| Crystal | Symmetry | Theory | Result | experimental value |
|---|---|---|---|---|
| scheelite-type SrMoO4 | - | HSE06 | lattice constant a 5.423 Å; lattice constant c 12.062 Å | a = 5.36, c = 11.94 Å (scheelite) |
| NaLuS2 | R-3m | HSE06 | lattice constant a 3.910 Å; lattice constant c 19.990 Å | a = 3.885, c = 19.87 Å (α-NaFeO2 type, X-ray diffraction) |
| Li2WO3(TeO3) | P21/c | optB88-vdW | lattice constant a 5.397 Å; lattice constant b 13.041 Å; lattice constant c 8.528 Å; cell angle β 125.18 degrees | - |
| gamma′-Ni3Al | Pm-3m | PBEsol | lattice constant a 3.519 Å | a = 3.57 Å (L1_2 (γ'), 298 K, stoichiometric) |
| Pt2Si | I4/mmm | revTPSS | lattice constant a 3.933 Å; lattice constant c 5.918 Å | a = 3.93, c = 5.92 Å (ZrH2 type) |
| SnNb2O6 | C2/c | BLYP | lattice constant a 17.577 Å; lattice constant b 4.975 Å; lattice constant c 5.768 Å; cell angle β 92.55 degrees | SnNb2O6 (C2/c): a = 17.12 Å (film, 20 nm, X-ray diffraction, on the paper's own axes) |
| orthorhombic Ag2CrO4 | - | r2SCANh | lattice constant a 10.069 Å; lattice constant b 6.947 Å; lattice constant c 5.518 Å | a = 10.063, b = 7.029, c = 5.54 Å (diffraction, on the paper's own axes) |
| Pb3BiV3O12 | Cc | optB86b-vdW | lattice constant a 10.778 Å; lattice constant b 15.235 Å; lattice constant c 9.329 Å; cell angle β 125.29 degrees | - |
| NaCaB5O6(OH)6·5H2O | P-1 | BLYP | lattice constant a 6.812 Å; lattice constant b 9.009 Å; lattice constant c 13.159 Å; cell angle α 105.06 degrees; cell angle β 90.12 degrees; cell angle γ 109.84 degrees | - |
| YNiC2 | Amm2 | HSEsol | lattice constant a 3.552 Å; lattice constant b 4.445 Å; lattice constant c 5.942 Å | a = 3.572, b = 4.507, c = 6.032 Å (single crystal, 320 K, single-crystal X-ray diffraction, on the paper's own axes) |
| PrPt | Pnma | PBE | lattice constant a 7.450 Å; lattice constant b 4.633 Å; lattice constant c 5.788 Å | - |
| rock-salt EuS | Fm-3m | PBE0 | lattice constant a 5.974 Å | a = 5.968 Å (rocksalt, 298.15 K) |
| ErAG (Er3Al5O12) | - | PBEsol | lattice constant a 11.923 Å | a = 11.98 Å (garnet) |
| FeSO4 | Pnma | AM05 | lattice constant a 8.730 Å; lattice constant b 6.685 Å; lattice constant c 4.851 Å | a = 8.704, b = 6.801, c = 4.787 Å (293 K, diffraction, on the paper's own axes) |
| K2CuNbS4 | Fddd | revTPSS | lattice constant a 5.513 Å; lattice constant b 13.273 Å; lattice constant c 23.467 Å | a = 5.585, b = 13.132, c = 23.126 Å (diffraction, on the paper's own axes) |
| Zn3In2S6 | P3m1 | r2SCAN+D4 | lattice constant a 3.862 Å; lattice constant c 18.160 Å | a = 3.87, c = 18.9 Å (X-ray diffraction) |
| L21 Ni2HfAl | - | PBE0 | lattice constant a 6.053 Å | a = 6.081 Å (Cu2MnAl type) |
| L12 PdCu3 | - | PBE | lattice constant a 3.720 Å | a = 3.65 Å (L1_2) |
| demicheleite-(Cl) (BiSCl) | Pnma | r2SCAN | lattice constant a 7.937 Å; lattice constant b 4.012 Å; lattice constant c 10.180 Å | a = 7.7, b = 4, c = 9.87 Å (diffraction, on the paper's own axes) |
| B2 PdIn | - | BLYP | lattice constant a 3.390 Å | a = 3.243 Å |
| antifluorite Na2Te | - | HSEsol | lattice constant a 7.233 Å | a = 7.32 Å (CaF2 type) |
| scheelite HfGeO4 | - | LDA | lattice constant a 4.813 Å; lattice constant c 10.368 Å | a = 4.862, c = 10.497 Å |
| Na3Si17 | Fd-3m | BLYP | lattice constant a 14.989 Å | a = 14.712 Å (clathrate-II, 300 K, synchrotron powder XRD) |
| MgZn2-type GdRu2 | - | PBE0 | lattice constant a 5.253 Å; lattice constant c 9.039 Å | a = 5.271, c = 8.904 Å (MgZn2 type) |